Calculated properties

Ca4 O10 Sn3 (Cmce); r2SCANh; computed lowest direct bandgap 4.11 eV; theoretical density 4.885 g/cc
As1 Au1 S1 (Pca2_1); hybrid DFT (HSE06); computed lowest direct bandgap 1.07 eV
Fe2O(BO3) warwickite (P2_1/c); r2SCAN+U; computed lowest direct bandgap 0.95 eV
ordered ZnSiAs1.5P0.5 (C2); hybrid DFT (HSE06); formation energy from the elements -0.30 eV atom⁻¹
Co4 Y3 (Immm); DFT (r2SCAN); cell volume per atom 19.3 Å^3/atom
Mg3 S1 Se2 (P-3m1); the RPA on formation and cohesion (on r2SCAN's orbitals); RPA-calculated E_form -1.59 eV atom⁻¹; E_coh (RPA) 3.52 eV atom⁻¹
B2 Co1 Mo2 (Immm); DFT (r2SCAN); net magnetization 0.00 μB/atom
Nb1 P1 (P-6m2); DFT (r2SCAN); B_0 192 GPa; vs measured: Nb1 P1 (I41md): bulk modulus 207 GPa (synchrotron XRD in a diamond anvil cell)